Bi2WO6 [C2/m] | r2SCAN meta-GGA | ΔH<sub>f</sub>: -1.82 eV per atom [expt.: Bi2WO6 (Pca21): formation enthalpy = -1441 kJ/mol (oxide-melt solution calorimetry)]
triclinic NbPd<sub>15</sub>Se<sub>32</sub> [#1] | r2SCAN meta-GGA | ΔH<sub>f</sub>: -0.32 eV per atom